| formula | symmetry | case | method | remark | result | measured |
|---|---|---|---|---|---|---|
| titanium(IV) oxide(B) | C2/m | +1% uniaxial strain parallel to [100] | GFN1-xTB (tight binding) | doubtful | electron band mass 2.48 mₑ | unstrained TiO2 (anatase, I41/amd): electron mass = 1 m_e (single crystal) |
| WMoIrCu | Pmm2 | - | r²SCAN | - | unit-cell parameter a 2.729 Å; length of lattice vector b 4.373 Å; c-axis lattice parameter 4.810 Å; crystal density 15.49 g/cc; mean nearest-neighbour distance 2.691 Å; shortest Mo–neighbor distance in the first coordination shell 2.691 Å | - |
| ZrCoGe | Pnma | -1% uniaxial strain parallel to [010] | GGA-PBEsol | - | mean density of states in a window of roughly ±0.4 eV centred on EF 0.718 states/eV per atom; strain energy per atom 0.825 meV/atom; uniaxial normal stress (compression negative) -1.845 GPa | - |
| Cd4Hg3S6Se | R3m | - | PET-OMat-S+D3(BJ) (machine-learned potential) | - | GH 15.67 GPa; VRH-averaged elastic modulus E 43.01 GPa; C11 83.07 GPa; C12 45.22 GPa; C13 40.29 GPa; C33 87.74 GPa | - |
| InSiGe2C3N | Pm | using the GaSiGe2C3N cell parameters | r²SCAN+D3(BJ)-ATM | - | electron band mass 0.37 mₑ | - |
| Ga7AlTe3Se5 | P3m1 | (0001)-plane biaxial strain: +1.5% | r²SCAN+D3(BJ) | - | mh* (harmonic average over directions) 0.276 mₑ; strain energy per atom 3.847 meV/atom; half-trace of the in-plane stress tensor (compression negative) 1.578 GPa | - |
| K4HgP2 | R-3m | (11-20)-plane biaxial strain: +0.5% | r²SCAN | - | atomic volume 36.0 Å³ per atom | unstrained K4HgP2 (R-3m): volume = 35.78 Å³/atom (diffraction) |
| FePd7 | Fm-3m | - | MEAM (force field) | - | longitudinal sound speed in the polycrystalline material 4.686 km s⁻¹; vt (polycrystal) 2.054 km s⁻¹; Debye characteristic temperature from elastic data 283.1 K | - |